CaC2-type strontium acetylide, (100)-plane biaxial strain: -0.5%
functional: PBE0
calculated smallest direct gap: 4.507 eV

Sb2S2Se (R-3m, rhombohedral)
functional: mBJ
calculated smallest direct gap: 1.013 eV
measured: Sb2S2Se (alloy, Pnma): band gap 1.42 eV (film, optical transmission)

BaCd2O3 (P-3m1, trigonal)
functional: PBEsol+SOC
calculated smallest direct gap: 0.994 eV

PbLaAuSeTe2 (Cmcm), on the lattice of PbLaAgSeTe2
functional: GGA-PBEsol
calculated smallest direct gap: 0.686 eV

Li6TeO6 (R-3)
functional: HISS+SOC
calculated smallest direct gap: 6.492 eV

Rb2HgBr3Cl (Cm, monoclinic), keeping the K2HgBr3Cl lattice
functional: HSE
calculated smallest direct gap: 3.629 eV

KNaTl2Cl4 (P2/m, monoclinic), keeping the KNaTl2Br4 lattice
functional: r²SCAN
calculated smallest direct gap: 3.970 eV

magnesium monosulfide (MgS) (F-43m, cubic)
functional: DD-RSH-CAM
calculated smallest direct gap: 5.376 eV

delafossite copper(I) gallium oxide (R-3m, rhombohedral)
functional: HSE
calculated smallest direct gap: 3.826 eV
measured: CuGaO2 (Pna21): band gap 1.47 eV (powder, diffuse reflectance absorption edge)

MgInAlTe4 (I-4, tetragonal), [100] axis strained uniaxially by -2%
functional: PBEsol+D3
calculated smallest direct gap: 1.171 eV

YHgNS (R-3m, rhombohedral)
functional: MVS
calculated smallest direct gap: 0.402 eV

SnGeSeTe (R3m, rhombohedral), (0001)-plane biaxial strain: +1.5%
functional: HSE
calculated smallest direct gap: 0.730 eV